Simulation summary

Q: What does r2SCAN give for a dilute Cu solute in Hf4CN2 (space group C2/m)?
A: The heat of solution of Cu is 1.67 eV, the heat of solution of Cu at saturation is 2.20 eV, the change of volume by one atom of Cu is 10.7 Å³ and the excess of the heat at saturation over that from the element is 0.54 eV.

Q: What does r2SCAN give for PaCu2Si2 (space group I4/mmm)?
A: The volume is 15.6 Å³/atom.

Task: estimate the HSE06 result for NaLi₂Ge₃SeS₅ (space group P-1).
Answer: net magnetic moment 0.00 μB/atom

Task: estimate the r2SCAN result for Fe₃Ga₂ (space group R-3m).
Answer: volume 12.7 Å³/atom

Q: What does r2SCAN give for W₁₀Ge₁₀Si₉(001) surface (space group P-4) (slab: large)?
A: The adsorption energy of H by r2SCAN is -0.35 eV, the adsorption energy of Cl by r2SCAN is -0.98 eV and the adsorption energy of H less that of Cl by r2SCAN is 0.63 eV.

Q: What does HSE06 give for KTiO(OH)3 (space group P213)?
A: The calculated least direct gap is 6.42 eV, the density is 2.04 g/cm³ and the energy above competing phases is 50 meV/atom.

Q: What does r2SCAN give for Ge9Sb2 (space group Pmma)?
A: The shear modulus is 30 GPa and the Young's modulus is 76 GPa.

Q: What does r2SCAN+rVV10 give for olivine-type Mg₂SnSe₄?
A: The formation energy is -1.02 eV/atom.

Task: estimate the r2SCAN result for Ti2CdN (space group C2/m).
Answer: energy above competing phases 6 meV/atom and states at Fermi level 0.37 per eV per atom

Q: What does r2SCAN give for Sn₂Ta₂O₇ (space group C2/c)?
A: The net magnetic moment is 0.00 μB/atom.

Task: estimate the r2SCAN result for ErPt₂(211) surface (space group Fd-3m).
Answer: surface energy 1.71 J/m2

Task: estimate the r2SCAN result for a neutral Ga monovacancy in CaAuGa (space group Pnma) (Ga-rich conditions).
Answer: formation energy 1.27 eV

Q: What does r2SCAN give for the (100) surface of Cu2InGaPb4 (space group Ima2)?
A: The surface energy is 0.27 J/m2.

Task: estimate the DD-RSH-CAM with spin-orbit coupling result for Li2H4TeO6 (space group C2/m).
Answer: calculated excess of the least direct gap over the band gap by DD-RSH-CAM 0.10 eV

Task: estimate the r2SCAN+rVV10 result for Hg3ZnTe4 (space group I-42m).
Answer: share of the equilibrium shape on {001} 14 %

Task: estimate the an optimally tuned hybrid result for Li₂O (space group Fm-3m).
Answer: calculated band gap 8.40 eV
In the lab, Li2O (Fm-3m) shows a band gap of 8.0 eV.